First-principles data

When Zn<sub>3</sub>Ti<sub>2</sub>O<sub>7</sub> (Cmc2<sub>1</sub>, No. 36) is calculated with r²SCAN, the root mean square displacement (RMSD) of Zn along the crystallographic a axis at 298 K is 0.089 Å, the b-axis RMS displacement of Zn at 298 K is 0.086 Å, the √⟨u_c²⟩ of Zn at 298 K is 0.091 Å, the root mean square displacement (RMSD) of Ti along the crystallographic a axis at 298 K is 0.074 Å, the b-axis RMS displacement of Ti at 298 K is 0.073 Å and the √⟨u_c²⟩ of Ti at 298 K is 0.069 Å.
When Nb<sub>3</sub>AlC<sub>2</sub> (P6<sub>3</sub>/mmc, No. 194) is calculated with r²SCAN, the frequency-pressure slope of the highest phonon mode is 4.6 cm-1/GPa, the Gruneisen parameter of the highest phonon mode is 1.54, the smallest Gruneisen parameter of phonon modes at 50 cm-1 and above is 1.09 and the volumetric elastic modulus is 212 GPa.
We ran r²SCAN on AgBO<sub>2</sub> (Cc, No. 9) and found that its high-frequency dielectric constant is 3.30, its ionic dielectric constant ε<sub>ion</sub> is 2.49, its refractive index is 1.82, its double refraction is 0.138, its normal-incidence reflectance below the band gap is 0.084 and its electronic polarizability is 5.91 Å³ per formula unit.
When cubic BaSnO<sub>3</sub> is calculated with r²SCAN, the mean atomic volume is 14.1 Å3/atom. In experiments on it, the volume is 13.87 Å³/atom (diffraction).